DFT results

## PdK2Cl4 [P4/mmm, tetragonal], Sr at the K position, sublattice concentration 1/8
MACE-MPA-0 (machine-learned potential) results
substitution energy E_sub: -2.2 eV

## AgCu [P4/nmm], (110) surface, 7.9 Å film
LDA results
remark: doubtful: the k-mesh, or the interpolation on it, may be too coarse
DOS within ~0.2 eV of EF: 0.351 states/eV per atom

## Ga4Sr [I4/mmm, tetragonal]
PBEsol results
length of lattice vector a: 4.422 Å
c: 10.68 Å
mass per unit volume: 5.827 g/cc
average nearest-neighbor distance ⟨dNN⟩: 2.727 Å
min. internuclear distance: 2.506 Å
lab value: a = 4.44, c = 10.75 Å (diffraction)

## AlN(110) surface [F-43m, cubic], film thickness 10.9 Å
RPBE results
γ_surf: 2.0 J m-2

## B2 IrLu
PBEsol results
remark: doubtful
DOS within ~0.4 eV of EF: 0.305 states/eV per atom

## K2PdBrCl3 [Amm2]
PBE results
remark: doubtful: it includes the strain energy of another functional's geometry
mixing enthalpy with respect to P4/mmm K2PdCl4 and P4/mmm K2PdBr4: 0.923 meV per atom

## quartz (SiO2) [P3_221, trigonal], (0001)-oriented surface, film thickness 5.4 Å
non-SCC DFTB (tight binding) results
γ_surf: 1.6 J m-2
lab value: SiO2 (quartz, P3121): mean surface energy 0.78 J/m² (powder)

## 3R-MoSe2, freestanding sheet, 1 layer thick
HSE06@PBE results
theoretical energy gap: 1.9 eV
lab value: MoSe2 (3-layer polytype, R3m): optical gap 1.4 eV (nanostructure, 2 layers, 4 K, photoluminescence)

## Sr2CN2Cl2(010) surface [C2/m, monoclinic], film thickness 4.2 Å
PBEsol results
γ_surf: 0.4 J m-2

## InTiO3 [R3c, rhombohedral]
SevenNet-0 (machine-learned potential) results
remark: doubtful: the cell and its end members may not have kept one structure
mixing enthalpy with respect to R-3c In2O3 and R-3c Ti2O3: 35.79 meV per atom

## Sn2In2Au [Aea2, orthorhombic], Zn at the Au position, 25% Zn-doped
PBEsol results
length of lattice vector a: 6.432 Å
b: 6.455 Å
c: 11.75 Å
average bond length at the dopant site (8 nearest neighbors): 2.835 Å
volumetric strain based on volume per atom: -0.078 %

## GeSi3H, sheet, with Br for the outermost H
HSE06@PBE results
IP: 5.6 eV